DFT results

Task: estimate the r²SCAN+rVV10 result for La2 Li1 O6 Ru1 (space group R-3).
Answer: maximum local moment m_max 1.54 μB, magnetisation μ0M 0.00 T and lowest energy among non-FM spin configurations, referenced to FM -29.5 meV per magnetic atom
In the lab, La2 Li1 O6 Ru1 (P21/c) shows an ordered moment of 2.2 μB (for Ru, give or take 0.2, by neutron diffraction).